Simulation summary

With SCAN0, we obtain for Al₄In₂P₃Sb₃ (P3m1, trigonal) (biaxial ε_∥ = -1%, (0001) plane) a calculated E_g of 1.07 eV.
With r²SCAN, we obtain for Mn₅B₂ (manganese boride) (C2/c, monoclinic) (remark: doubtful) a D(E) averaged from about 0.4 eV below to about 0.4 eV above E_F of 0.587 states/eV per atom, a spin polarisation near the Fermi level of -1.25 % and a maximum spin magnetic moment on a single atom of 3.147 μ_B.
Calculations on Br₆SbTl₃ (Fm3̄m, cubic) with revTPSS yield a calculated smallest valence-to-conduction band gap at the same k-point of 1.012 eV.
Measurements on SSr (Fm-3m) at ambient pressure find a volume of 27.14 Å³/atom (diffraction). Calculations on CsCl-type SSr (under an applied pressure of 1.5 GPa) with SevenNet-l3i5 (machine-learned potential) yield an atomic volume of 24.0 Å³ per atom.
With r²SCAN, we obtain for intermetallic Nb₄W₅ (I4/mmm, tetragonal) (uniaxially strained by +1.2% along [110]) a D(E) averaged from about 0.2 eV below to about 0.2 eV above E_F of 0.573 states/eV per atom, a strain energy per atom of 1.398 meV atom⁻¹ and a longitudinal stress in uniaxial tension (+) or compression (−) of 2.331 GPa.
Calculations on Sn₂Te₃ (tin telluride) (R3̄m, rhombohedral) (biaxial ε_∥ = +3%, (0001) plane) with r2SCAN+rVV10 (remark: doubtful: it relaxed to a cell whose proportions differ from the given one's by over 8%) yield an atomic volume of 32.7 Å³ per atom.
Calculations on intermetallic UPt₂Sn (P6₃/mmc, hexagonal) (biaxial ε_∥ = +0.8%, (0001) plane) with PET-OMat-S (machine-learned potential) (remark: doubtful: it relaxed to a cell whose proportions differ from the given one's by over 8%) yield an atomic volume of 22.6 Å³ per atom.
Calculations on C₇H₇NO₂Te₄ (P2₁/c, monoclinic) with r2SCAN+rVV10 yield a m_h* (harmonic average over directions) of 1.401 m₀.